Calculated properties

Calculations on In$_2$SeS (P$\bar{3}$m1) ((0001) plane strained biaxially by -4.5%) with PBE+D3(BJ) yield a length of lattice vector a of 3.778 angstrom, a c-axis lattice parameter of 16.92 angstrom, a volumetric mass density of 5.409 g/cm^3, a mean nearest-neighbour distance of 2.560 angstrom, a shortest Se nearest-neighbour distance of 2.609 angstrom and a distance from Se to its farthest first-shell neighbor of 2.609 angstrom.
Calculations on Fe$_2$CoPd (P4/mmm) ((001) plane strained biaxially by -1.5%) with DFT (PBEsol) yield a length of lattice vector a of 2.661 angstrom, a c-axis lattice parameter of 6.823 angstrom, a volumetric mass density of 9.521 g/cm^3, a mean nearest-neighbour distance of 2.486 angstrom, a shortest Co nearest-neighbour distance of 2.429 angstrom and a distance from Co to its farthest first-shell neighbor of 2.661 angstrom.
Calculations on In3PAsSb (Cm) (+2.25% biaxial strain in the (001) plane) with DFT (PBE) yield a length of lattice vector a of 15.01 angstrom, a b-axis length of 4.523 angstrom, a c-axis lattice parameter of 6.144 angstrom, a volumetric mass density of 5.044 g/cm^3, a mean nearest-neighbour distance of 2.670 angstrom and a shortest As nearest-neighbour distance of 2.689 angstrom.
Experimentally, unstrained NiZn (β1, tetragonal AuCu type, P4/mmm) has a = 2.76, c = 3.22 Å. Calculations on L10 NiZn ((001) plane strained biaxially by -1.6%) with DFT (PBE) yield a length of lattice vector a of 2.673 angstrom, a c-axis lattice parameter of 3.360 angstrom, a volumetric mass density of 8.582 g/cm^3, a mean nearest-neighbour distance of 2.529 angstrom, a shortest Zn nearest-neighbour distance of 2.529 angstrom and a distance from Zn to its farthest first-shell neighbor of 2.673 angstrom.
In the lab, Sr2PdO3 (Immm) shows a = 3.531 Å (295 K, powder X-ray diffraction, on the paper's own axes). In the lab, unstrained Sr2PdO3 (Immm) shows a density of 6.06 g/cm³ (X-ray density, X-ray powder diffraction). With DFT (PBE), we obtain for Sr$_2$PdO$_3$ (Immm) ((001) plane strained biaxially by +2.4%) a length of lattice vector a of 3.672 angstrom, a b-axis length of 4.129 angstrom, a c-axis lattice parameter of 12.75 angstrom, a volumetric mass density of 5.663 g/cm^3, a mean nearest-neighbour distance of 2.188 angstrom and a shortest Sr nearest-neighbour distance of 2.450 angstrom.
With DFT (PBE), we obtain for FePtNi$_6$ (Pmm2) ((001) plane strained biaxially by -1.5%) a length of lattice vector a of 4.078 angstrom, a b-axis length of 5.040 angstrom, a c-axis lattice parameter of 4.476 angstrom, a volumetric mass density of 10.88 g/cm^3, a mean nearest-neighbour distance of 2.488 angstrom and a shortest Pt nearest-neighbour distance of 2.520 angstrom.
With DFT (PBEsol), we obtain for Ga$_3$PAs$_2$ (P3m1) a length of lattice vector a of 3.949 angstrom, a c-axis lattice parameter of 9.673 angstrom, a volumetric mass density of 4.956 g/cm^3 and a mean nearest-neighbour distance of 2.400 angstrom.
Calculations on Na$_2$MgGeO$_4$ (C2/m) ((001) plane strained biaxially by +3%) with DFT (PBEsol) yield a length of lattice vector a of 11.13 angstrom, a b-axis length of 3.079 angstrom, a c-axis lattice parameter of 5.129 angstrom, a volumetric mass density of 3.981 g/cm^3, a mean nearest-neighbour distance of 2.045 angstrom and a shortest Ge nearest-neighbour distance of 1.872 angstrom.
Calculations on TiNbN$_2$ (P$\bar{6}$m2) (uniaxial [0001] strain of +2%) with DFT (PBEsol) yield a length of lattice vector a of 2.925 angstrom, a c-axis lattice parameter of 5.402 angstrom, a volumetric mass density of 7.002 g/cm^3, a mean nearest-neighbour distance of 2.155 angstrom, a shortest Nb nearest-neighbour distance of 2.178 angstrom and a distance from Nb to its farthest first-shell neighbor of 2.178 angstrom.
In experiments on BN (P63mc), a = 2.55, c = 4.215 Å (wurtzite (B4), X-ray powder diffraction) and the density is 3.48 g/cm³ (wurtzite, 300 K). With DFT (PBEsol), we obtain for w-boron nitride (P6$_3$mc) a length of lattice vector a of 2.542 angstrom, a c-axis lattice parameter of 4.205 angstrom, a volumetric mass density of 3.502 g/cm^3 and a mean nearest-neighbour distance of 1.560 angstrom.
With r2SCAN meta-GGA, we obtain for In$_2$GaP$_2$Bi (P3m1) ((0001) plane strained biaxially by -1%) a length of lattice vector a of 4.232 angstrom, a c-axis lattice parameter of 10.52 angstrom, a volumetric mass density of 5.802 g/cm^3, a mean nearest-neighbour distance of 2.513 angstrom, a shortest In nearest-neighbour distance of 2.566 angstrom and a distance from In to its farthest first-shell neighbor of 2.902 angstrom.
Calculations on Ni$_2$PAs (C2/m) (P = 4 GPa) with DFT (PBEsol) yield a length of lattice vector a of 11.42 angstrom, a b-axis length of 3.470 angstrom, a c-axis lattice parameter of 6.011 angstrom, a volumetric mass density of 7.277 g/cm^3, a mean nearest-neighbour distance of 2.281 angstrom and a shortest Ni nearest-neighbour distance of 2.235 angstrom.
Measurements on MnSb (P63/mmc) find a = 4.13, c = 5.78 Å and a density of 6.9 g/cm³ (hexagonal, 298 K). With DFT (PBEsol), we obtain for manganese monoantimonide (MnSb) (P6$_3$/mmc) (starting from the P63/mmc structure) a length of lattice vector a of 3.988 angstrom, a c-axis lattice parameter of 5.458 angstrom, a volumetric mass density of 7.807 g/cm^3, a mean nearest-neighbour distance of 2.676 angstrom and a shortest interatomic distance involving Mn of 2.676 angstrom.
Calculations on MnFe$_2$Ga (I4/mmm) with DFT (PBEsol) yield a length of lattice vector a of 3.967 angstrom, a c-axis lattice parameter of 5.606 angstrom, a volumetric mass density of 8.896 g/cm^3, a mean nearest-neighbour distance of 2.429 angstrom, a shortest Fe nearest-neighbour distance of 2.429 angstrom and a distance from Fe to its farthest first-shell neighbor of 2.429 angstrom.
With DFT-LDA, we obtain for Cr$_3$MnSi$_4$ (R3) ((0001) plane strained biaxially by -1.6%) a length of lattice vector a of 6.273 angstrom, a c-axis lattice parameter of 7.846 angstrom, a volumetric mass density of 6.024 g/cm^3, a mean nearest-neighbour distance of 2.253 angstrom, a shortest Cr nearest-neighbour distance of 2.257 angstrom and a distance from Cr to its farthest first-shell neighbor of 2.794 angstrom.
Calculations on Hg$_2$BiBr (R$\bar{3}$m) (P = 2 GPa) with DFT (PBE) yield a length of lattice vector a of 4.310 angstrom, a c-axis lattice parameter of 22.02 angstrom, a volumetric mass density of 9.705 g/cm^3 and a mean nearest-neighbour distance of 3.061 angstrom.
Calculations on In$_3$GaP$_4$ (P$\bar{4}$3m) with DFT (PBEsol) yield a length of lattice vector a of 5.767 angstrom, a volumetric mass density of 4.658 g/cm^3, a mean nearest-neighbour distance of 2.443 angstrom, a shortest P nearest-neighbour distance of 2.387 angstrom and a distance from P to its farthest first-shell neighbor of 2.536 angstrom.
With rev-vdW-DF2, we obtain for Sc2Ge3Te6 (R3m) (+2% biaxial strain in the (0001) plane) a length of lattice vector a of 4.169 angstrom, a c-axis lattice parameter of 63.60 angstrom, a volumetric mass density of 5.585 g/cm^3, a mean nearest-neighbour distance of 2.857 angstrom, a shortest Ge nearest-neighbour distance of 2.804 angstrom and a distance from Ge to its farthest first-shell neighbor of 2.824 angstrom.
Calculations on W$_2$Mo (P$\bar{3}$m1) ((0001) plane strained biaxially by +3%) with DFT (PBEsol) yield a length of lattice vector a of 4.587 angstrom, a c-axis lattice parameter of 2.665 angstrom, a volumetric mass density of 15.86 g/cm^3, a mean nearest-neighbour distance of 2.665 angstrom, a shortest W nearest-neighbour distance of 2.665 angstrom and a distance from W to its farthest first-shell neighbor of 2.797 angstrom.
Calculations on Cr$_2$Mn$_5$SbO$_{12}$ (C2/m) with PBE+U yield a length of lattice vector a of 10.67 angstrom, a b-axis length of 7.452 angstrom, a c-axis lattice parameter of 7.380 angstrom and a β angle of the conventional unit cell of 133.2 °.
With r2SCAN meta-GGA, we obtain for HfTa$_2$MoC$_4$ (R3m) (uniaxial [1$\bar{1}$00] strain of -3%) a length of lattice vector a of 3.101 angstrom, a c-axis lattice parameter of 31.27 angstrom, a volumetric mass density of 12.86 g/cm^3, a mean nearest-neighbour distance of 2.197 angstrom, a shortest Hf nearest-neighbour distance of 2.242 angstrom and a distance from Hf to its farthest first-shell neighbor of 2.285 angstrom.
Calculations on Ga$_3$N$_2$P (P6$_3$mc) with DFT (PBEsol) yield a length of lattice vector a of 3.384 angstrom, a c-axis lattice parameter of 16.93 angstrom, a volumetric mass density of 5.307 g/cm^3 and a mean nearest-neighbour distance of 2.013 angstrom.
With DFT (PBE), we obtain for magnesium tin nitride (MgSnN$_2$) (R3m) (P = 2.5 GPa) a length of lattice vector a of 3.416 angstrom, a c-axis lattice parameter of 16.83 angstrom, a volumetric mass density of 5.011 g/cm^3, a mean nearest-neighbour distance of 2.052 angstrom, a shortest Sn nearest-neighbour distance of 2.003 angstrom and a distance from Sn to its farthest first-shell neighbor of 2.148 angstrom.
Calculations on MnFe$_2$Ge (R$\bar{3}$m) with DFT (PBE) (remark: doubtful) yield a length of lattice vector a of 4.027 angstrom, a c-axis lattice parameter of 9.886 angstrom, a volumetric mass density of 8.585 g/cm^3, a mean nearest-neighbour distance of 2.445 angstrom, a shortest Fe nearest-neighbour distance of 2.441 angstrom and a distance from Fe to its farthest first-shell neighbor of 2.886 angstrom.
Experimentally, NiMn (β, cubic, Pm-3m) at ambient pressure has a = 2.97 Å (powder, precipitate isolated from aged Fe-Ni-Mn martensite, X-ray diffraction). Calculations on B2 NiMn (Pm-3m) (at 10 GPa) with DFT (PBEsol) yield a length of lattice vector a of 2.821 angstrom, a volumetric mass density of 8.408 g/cm^3 and a mean nearest-neighbour distance of 2.443 angstrom.
Calculations on a two-dimensional (2D) nanosheet of Nb$_2$MoReSeS$_7$ with DFT (PBEsol) yield a length of lattice vector a of 3.231 angstrom, a b-axis length of 11.14 angstrom, a mean nearest-neighbour distance of 2.411 angstrom, a separation of the outermost nuclei along the surface normal of 3.328 angstrom, a shortest Re nearest-neighbour distance of 2.353 angstrom and a distance from Re to its farthest first-shell neighbor of 2.482 angstrom.
With DFT (PBE), we obtain for HfMoS$_5$ (Pm) a length of lattice vector a of 4.800 angstrom, a b-axis length of 4.557 angstrom, a c-axis lattice parameter of 7.790 angstrom, a volumetric mass density of 4.256 g/cm^3, a mean nearest-neighbour distance of 2.370 angstrom and a β angle of the conventional unit cell of 95.37 °.
With DFT (PBE), we obtain for WMoO$_6$ (Pmm2) a length of lattice vector a of 3.791 angstrom, a b-axis length of 7.534 angstrom, a c-axis lattice parameter of 4.041 angstrom, a volumetric mass density of 5.407 g/cm^3, a mean nearest-neighbour distance of 1.824 angstrom and a distance from W to its farthest first-shell neighbor of 1.912 angstrom.
When unstrained SiO2 (β-quartz, P6222) is measured, the density is 2.533 g/cm³. When unstrained SiO2 (β-quartz, P6422) is measured, a = 5, c = 5.46 Å. Calculations on silicon(IV) oxide (SiO$_2$) (P6$_2$22) (uniaxial [0001] strain of +1%) with r2SCAN meta-GGA yield a length of lattice vector a of 5.041 angstrom, a c-axis lattice parameter of 5.600 angstrom, a volumetric mass density of 2.429 g/cm^3, a mean nearest-neighbour distance of 1.610 angstrom, a shortest O nearest-neighbour distance of 1.610 angstrom and a distance from O to its farthest first-shell neighbor of 1.610 angstrom.
Calculations on FeCo$_3$ (Cmmm) ((001) plane strained biaxially by +1.2%) with DFT (PBEsol) yield a length of lattice vector a of 4.998 angstrom, a b-axis length of 7.035 angstrom, a c-axis lattice parameter of 2.457 angstrom, a volumetric mass density of 8.942 g/cm^3, a mean nearest-neighbour distance of 2.457 angstrom and a shortest Co nearest-neighbour distance of 2.457 angstrom.
With DFT (PBEsol), we obtain for In$_2$NSb (Cm) (uniaxial [100] strain of -1.2%) a length of lattice vector a of 13.04 angstrom, a b-axis length of 3.943 angstrom, a c-axis lattice parameter of 7.281 angstrom, a volumetric mass density of 6.580 g/cm^3, a mean nearest-neighbour distance of 2.326 angstrom and a shortest N nearest-neighbour distance of 2.150 angstrom.
With DFT (PBE), we obtain for TaSi$_5$C$_5$Sn (P3) a length of lattice vector a of 5.817 angstrom, a c-axis lattice parameter of 5.091 angstrom, a volumetric mass density of 5.567 g/cm^3, a mean nearest-neighbour distance of 1.996 angstrom, a shortest Ta nearest-neighbour distance of 2.507 angstrom and a distance from Ta to its farthest first-shell neighbor of 2.591 angstrom.